1. orthorhombic AlNaS$_5$Zn$_3$ (space group Cmc2$_1$, no. 36): HSE06 calculated minimum direct band gap 3.18 eV
2. AuCd-type MoPt: r²SCAN+rVV10 average volume per atom 15.0 Å³/atom
3. SnSe with Ag impurities at 10^17.5 cm⁻³, grown at 700 °C under conditions corresponding to 1 on a scale from anion-poor (0) to anion-rich (1): VASP (PBEsol with hybrid band edges) log10 of the hole concentration in cm⁻³ 19.75, log₁₀ of the charge carried by compensating defects in e per cm³ 16, supersaturation expressed as a chemical potential difference -0.475 eV
4. tetragonal Ga$_4$NiPa$_2$Sb$_2$ (space group I4/mmm, no. 139): r²SCAN net spin moment 0.00 Bohr magnetons per atom
5. DyIrSi (space group Pnma), (201) surface: r²SCAN work function Φ 3.59 eV
6. OsAl (space group Pm-3m): r²SCAN average volume per atom 13.5 Å³/atom
7. orthorhombic LiO$_8$Sb$_3$ (space group Cmmm, no. 65): r²SCAN+rVV10 net spin moment 0.00 Bohr magnetons per atom
8. Au(100)|MgO|MnO|MnO at +2% strain: VASP (PBE+U) work function (WF) 3.41 eV, energy of ordering 56.1 meV, film stress -4.05 N/m, interface separation work (W$_{sep}$) 0.508 J m-2
9. Pd4P (space group I422): r²SCAN average volume per atom 15.0 Å³/atom
10. SiO2: α-quartz with 1 F and 2 H added, in charge state −1, structure bd540b: our DFT code (PBEsol) energy relative to the initial configuration -1.01 eV
11. tetragonal AgLuS$_2$ (space group I4$_1$md, no. 109): r²SCAN net spin moment 0.00 Bohr magnetons per atom
12. hexagonal Ga$_2$In$_2$O$_7$Zn (space group P6$_3$/mmc, no. 194): r²SCAN ρ 6.31 g/cc, crystal binding energy relative to isolated atoms 4.42 eV/atom, DOS at the Fermi level 0.09 per eV per atom
13. GaSb:Zn (20% GaAs, [Zn] = 10^18.2 cm⁻³, growth temperature 450 °C, anion share 0.3): HSE (33% exact exchange) defect energies in mass action (remark: an upper limit) log₁₀ of the charge carried by compensating defects in e per cm³ 12
14. cubic I$_4$K$_3$Tl (space group Pm-3m, no. 221): r²SCAN+rVV10 net spin moment 0.00 Bohr magnetons per atom
15. LaPd3S4 (space group Pm-3n), (110) surface: r²SCAN+rVV10 E$_{surf}$ 1.09 J m-2
16. L12 Pt$_3$Sc (space group Pm-3m, no. 221): PBE average volume per atom 16.1 Å³/atom [measured: volume 15.45 Å³/atom (diffraction)]